Simulation summary

formula & symmetry & system & functional & remark & result & expt. \\
\hline
CaLaCrTiO$_{6}$ & Pc & - & r2SCAN+U & without scattering by spins & a-axis lattice thermal conductivity κ$_{lat}$ at 600 K (r2SCAN+U, phonon BTE) 2.81 W/m·K; b-axis κ$_{L}$ at 600 K from the phonon BTE with r2SCAN+U 2.77 W/m·K; r²SCAN+U Boltzmann transport lattice thermal conductivity κ$_{lat}$ along [001] at 600 K 2.80 W/m·K; largest principal value of the r2SCAN+U BTE lattice thermal conductivity tensor at 600 K 2.83 W/m·K; average κ$_{L}$ at 600 K without isotope scattering (r2SCAN+U, phonon BTE) 2.78 W/m·K & - \\
Ca$_{3}$Zn$_{2}$P$_{4}$ & C2/m & - & r2SCAN & - & calculated density 3.41 g/cm^3; energy relative to competing phases 27 meV per atom; cohesive energy E$_{c}$ 3.55 eV per atom; density of states at the Fermi level 0.06 per eV per atom & - \\
Sr3Mg2O5 & Immm & - & HSE06 & - & computed minimum direct band gap 2.87 eV; computed band-gap energy (incl. SOC) 2.70 eV & - \\
Co$_{3}$Ni$_{7}$ & C2/m & - & r2SCAN & - & intermediate-to-maximum principal plasma frequency ratio 0.97; solar absorption efficiency of a flat surface 28 %; luminous transmittance in daylight (10 nm film) 18 %; localized surface plasmon resonance quality factor −ε$_{1}$/ε$_{2}$ at 633 nm 0.49; R(633 nm) 67 %; difference in reflectivity between polarization directions at a wavelength of 633 nm 3 points & - \\
Hf$_{2}$PdSb$_{3}$ & P-4m2 & - & the Boltzmann equation for a metal (on r2SCAN's electron-phonon coupling, with PBEsol's spin-orbit correction) & - & electronic mean free path ℓ at room temperature from r²SCAN, with any spin–orbit coupling correction included 5.3 nm; phonon contribution to the electrical resistivity at room temperature 43.85 micro-ohm cm; electrical resistivity of a square nanowire 8 nm wide at room temperature (r2SCAN, with any SOC correction) 53.6 micro-ohm cm; Drude momentum relaxation time of electrons at room temperature in r2SCAN, with any spin-orbit coupling correction included 7.6 fs; ρ$_{max}$/ρ$_{min}$ over directions (r2SCAN, SOC-corrected where applicable) 7.63; r2SCAN electron-phonon resistivity at room temperature in the lowest-resistivity direction, including any SOC correction 31.15 micro-ohm cm & - \\
ordered Hf$_{0.5}$Ti$_{0.5}$Si$_{2}$ & Amm2 & - & r2SCAN & - & rigidity modulus 108 GPa; Young modulus 256 GPa & - \\
ZnBeGe$_{2}$N$_{4}$ & I-4 & - & HSE06 & - & formation enthalpy -0.42 eV per atom & - \\
CaCdF$_{4}$ & P4/mmm & - & r2SCAN+rVV10 & - & rigidity modulus 40 GPa; Young modulus 106 GPa & - \\
Al$_{2}$SiO$_{5}$ & Pnnm & - & r2SCAN+rVV10 & - & formation enthalpy -3.25 eV per atom & formation enthalpy -2590.3 kJ/mol (andalusite, 298 K) \\
TmPt$_{7}$Sn$_{2}$ & I4/mmm & - & r2SCAN & - & cell volume per atom 18.3 Å3/atom & - \\
TaRhSn & F-43m & temperature: 600, carriers: holes, doping: 19 & r2SCAN's bands with HSE06's correction to the gap (without spin-orbit coupling) & - & computed E$_{CBM}$ − E$_{VBM}$ of the bands used 1.62 eV & - \\
Cs$_{2}$Hf$_{2}$O$_{5}$ & C2/m & (001) face & r2SCAN & - & ionisation energy 4.57 eV & - \\
Zn$_{3}$Mo$_{2}$O$_{9}$ & P2$_{1}$/m & - & r2SCAN & without LO-TO splitting & highest optical phonon frequency at Γ 975 cm-1 & - \\
Sc$_{8}$C$_{3}$N & R-3m & - & r2SCAN & - & r2SCAN electron-phonon resistivity at room temperature in the lowest-resistivity direction, including any SOC correction 21.90 micro-ohm cm & - \\
TaMnPd$_{6}$ & P4/mmm & (112) face & r2SCAN & - & E$_{vac}$ − E$_{F}$ 4.81 eV & - \\
CaC2-type barium peroxide & - & - & r2SCANh & - & magnetic moment 0.00 Bohr magnetons per atom & - \\
LaBi5O9 & Cm & - & HSE06 & - & in-plane averaged m$_{h}$* at the HSE06 level 1.79 mₑ & - \\
LiZr$_{2}$Rh$_{3}$ & P4/mmm & - & r2SCAN & - & cell volume per atom 16.1 Å3/atom & - \\
antiperovskite Ca$_{3}$SbN & - & - & r2SCAN & - & cell volume per atom 22.8 Å3/atom & volume 22.87 Å³/atom (diffraction) \\
V$_{5}$C$_{2}$ & C2/m & - & Meep, on r2SCAN & - & 193 nm extinction ratio as a wire-grid polarizer 22.1 dB; transmittance of the wire-grid polariser at a wavelength of 193 nm 34 % & - \\
distorted perovskite strontium hafnium sulfide & - & - & r2SCAN & - & rigidity modulus 43 GPa; Young modulus 110 GPa & - \\
Ba$_{3}$Au$_{4}$Sn$_{4}$ & Immm & (101) face & r2SCAN & - & E$_{vac}$ − E$_{F}$ 2.46 eV & - \\
Lu$_{2}$O$_{2}$(O$_{2}$) & C2/m & - & Boltzmann equation in r2SCAN & - & off-diagonal fraction κ$_{OD}$/κ$_{L}$ at room temperature (BTE, r2SCAN) 0.75 %; ratio of maximum to minimum directional lattice thermal conductivity at room temperature from the Boltzmann transport equation with the r2SCAN functional 1.25; r2SCAN BTE phonon thermal conductivity κ$_{ph}$ in the direction of poorest heat conduction at room temperature 18.11 W/m·K; mean ratio of phonon line width to phonon frequency at room temperature (DFT-BTE, r2SCAN) 1.12 %; directionally averaged lattice thermal conductivity κ$_{L}$ at room temperature from the r2SCAN phonon BTE 20.81 W/m·K; average lattice thermal conductivity at room temperature for a grain size of 20 nm (r2SCAN) 6.16 W/m·K & - \\
Sm$_{3}$MgMn$_{4}$Si$_{4}$ & P4mm & - & r2SCAN & - & calculated density 5.74 g/cm^3; energy relative to competing phases 62 meV per atom; density of states at the Fermi level 0.46 per eV per atom & - \\
ScZrBi & I4/mmm & - & PBEsol & - & rigidity modulus 32 GPa; Young modulus 85 GPa & - \\
K$_{2}$Pd$_{2}$Sn & P-3m1 & - & Ziman's formula (on r2SCAN's electron-phonon coupling, with PBEsol's spin-orbit correction) & - & temperature coefficient of the phonon-limited resistivity at room temperature (r2SCAN, with any spin-orbit correction) 0.341 % per K & - \\
CaV$_{4}$O$_{10}$ & Pmm2 & - & HSE06 & without scattering by spins & κ$_{ph}$(300 K) along a from HSE06 Boltzmann transport calculations 6.26 W/m·K; κ$_{lat}$ along the b axis at room temperature from the phonon Boltzmann equation in HSE06 3.87 W/m·K; phonon thermal conductivity along c at room temperature from Boltzmann transport calculations with the HSE06 hybrid functional 1.53 W/m·K; isotopically pure mean κ$_{L}$ at room temperature (HSE06, BTE) 3.90 W/m·K; lattice contribution to the thermal conductivity at room temperature, maximum over all directions (Boltzmann transport, HSE06) 6.26 W/m·K & - \\
YIrAl & Pnma & - & the Boltzmann equation for a metal (on r2SCAN's electron-phonon coupling, with PBEsol's spin-orbit correction) & - & electronic mean free path ℓ at room temperature from r²SCAN, with any spin–orbit coupling correction included 3.8 nm; intrinsic (phonon-limited) resistivity ρ$_{e}$-ph at room temperature (r²SCAN plus SOC correction, if any) 60.12 micro-ohm cm; electrical resistivity of a square nanowire 8 nm wide at room temperature (r2SCAN, with any SOC correction) 39.0 micro-ohm cm; electron momentum relaxation time at room temperature (Drude model) 9.0 fs; ρ$_{max}$/ρ$_{min}$ over directions (r2SCAN, SOC-corrected where applicable) 6.78; r2SCAN electron-phonon resistivity at room temperature in the lowest-resistivity direction, including any SOC correction 31.68 micro-ohm cm & - \\
Hf2Se3 & Cc & (010) surface & r2SCAN+rVV10 & - & surface energy 0.87 J/m² & - \\
PdCu5Al2 & P-4m2 & (113) surface & r2SCAN & - & E$_{vac}$ − E$_{F}$ 4.67 eV & - \\
ZnIn$_{2}$SnN$_{4}$ & I-42m & - & HSE06 & - & computed VBM–CBM gap 0.80 eV & - \\
TbRhSb & Pnma & - & r2SCAN, with independent particles & - & k (film, λ = 365 nm) 2.02; refractive index n of the film at 365 nm 2.67 & - \\